DFT results

We ran r2SCAN on the Mg-Co-Ga compound MgCo₄Ga₃ (R3̄m) and found that its N(E) within ~0.2 eV of EF is 0.285 states/eV per atom, its Hill-averaged shear modulus GH is 105.4 GPa, its aggregate Young's modulus Y (VRH) is 264.0 GPa, its elastic constant C11 is 332.1 GPa, its elastic constant C12 is 109.7 GPa and its elastic constant C13 is 90.18 GPa.
When the Mo-Ru compound Mo₃Ru₅ (P6̄m2) is calculated with r2SCAN, the N(E) within ~0.2 eV of EF is 0.883 states/eV per atom.
We ran HSE06 on the (100) surface of rhodium nickel phosphide RhNiP (P4/nmm) (8.7 Å film) and found that its N(E) within ~0.2 eV of EF is 0.245 states/eV per atom.
We ran r2SCAN on a film with its surfaces parallel to the (001) planes of W-Cr compound WCr₂ (about 13 Å thick, with Mo for the outermost Cr) and found that its N(E) within ~0.2 eV of EF is 0.726 states/eV per atom.
When the (100) surface of CaPd2GeSi (I4mm) (8.4 Å film) is calculated with r2SCAN, the N(E) within ~0.2 eV of EF is 0.533 states/eV per atom.
When the (010) surface of molybdenum rhodium phosphide MoRhP (Pnma) (7.8 Å film) is calculated with SG4, the N(E) within ~0.2 eV of EF is 1.000 states/eV per atom.
We ran BEEF-vdW on the (112̄0) surface of barium platinum gallium arsenide Ba₂Pt₆GaAs (R3̄m) (10.0 Å film) and found that its N(E) within ~0.2 eV of EF is 0.512 states/eV per atom.
When the (001) surface of Ni2Al5 (C2/c) (13.2 Å film) is calculated with r2SCAN, the N(E) within ~0.2 eV of EF is 0.385 states/eV per atom.
When the (100) surface of SnTe5 (P2/m) (16.4 Å film) is calculated with PBEsol, the N(E) within ~0.2 eV of EF is 0.680 states/eV per atom.
When the (100) surface of Nb-Rh-Co compound Nb₂RhCo₂ (P4/mbm) (10.1 Å film) is calculated with r2SCAN, the N(E) within ~0.2 eV of EF is 0.930 states/eV per atom.
We ran PBEsol on a film with its surfaces parallel to the (101̄0) planes of hafnium zinc carbide Hf₂ZnC (about 8 Å thick (on the ordered crystal's own axes), with In for the outermost Zn) and found that its N(E) within ~0.2 eV of EF is 0.639 states/eV per atom.
When the barium palladium bismuth antimonide BaPdBiSb (Cmcm) is calculated with vdW-DF3-opt2, the N(E) within ~0.2 eV of EF is 0.358 states/eV per atom.
When the (110) surface of Ta-Cu compound TaCu₅ (P4/mmm) (5.7 Å film) is calculated with LDA (remark: doubtful), the N(E) within ~0.2 eV of EF is 0.515 states/eV per atom.
When the (11-20) surface of CoWP2 (P63/mmc) (6.5 Å film) is calculated with optB86b-vdW (remark: doubtful), the N(E) within ~0.2 eV of EF is 0.728 states/eV per atom.
We ran HSE06 on the (001) surface of vanadium tungsten silicide VW₄Si₁₀ (Fmmm) (11.3 Å film) and found that its N(E) within ~0.2 eV of EF is 0.376 states/eV per atom.
We ran r2SCAN+rVV10 on a SrLaTeSe(112̄0) slab (R3m) (8.8 Å film) and found that its N(E) within ~0.2 eV of EF is 0.558 states/eV per atom.
When the (001) surface of Ti-Ga compound Ti₂Ga (Cmcm) (9.1 Å film) is calculated with PBEsol, the N(E) within ~0.2 eV of EF is 1.416 states/eV per atom.
When the (110) surface of IrNi3 (P4/mmm) (11.0 Å film) is calculated with HISS (remark: doubtful: the cells may be in different spin or electronic states, so their differences needn't come from the stated change), the N(E) within ~0.2 eV of EF is 0.225 states/eV per atom, the degree of spin polarisation around EF is -3.40 % and the highest spin moment of any atom is 1.343 μB.
When the (101) surface of Sr-Ca-Zn compound Sr₅CaZn₄ (P4/mmm) (11.3 Å film) is calculated with rev-vdW-DF2, the N(E) within ~0.2 eV of EF is 0.878 states/eV per atom.
We ran r2SCAN on the (10-10) surface of MgAl2B6 (P6/mmm) (9.1 Å film) and found that its N(E) within ~0.2 eV of EF is 0.196 states/eV per atom.
When the Ba-Ir-Ga compound BaIrGa₂ (R3̄m) is calculated with HSE06, the N(E) within ~0.2 eV of EF is 0.538 states/eV per atom and the average vF is 5.918 10⁵ m/s.
We ran r2SCAN on the (101) surface of Ti-Pd-Ni compound Ti₃PdNi₂ (P4/mmm) (10.8 Å film) and found that its N(E) within ~0.2 eV of EF is 1.039 states/eV per atom.
We ran PBEsol on a film with its surfaces parallel to the (100) planes of zirconium aluminum silicide Zr₂AlSi₂ (about 8 Å thick (on the ordered crystal's own axes)) and found that its N(E) within ~0.2 eV of EF is 0.566 states/eV per atom.
When CeRuSiH (P4/nmm) is calculated with r2SCAN, the N(E) within ~0.2 eV of EF is 0.668 states/eV per atom, the degree of spin polarisation around EF is 50.10 % and the highest spin moment of any atom is 0.712 μB. Measurements on it find an ordered moment of 1.68 μB (for Ce, 1.5 K, neutron powder diffraction).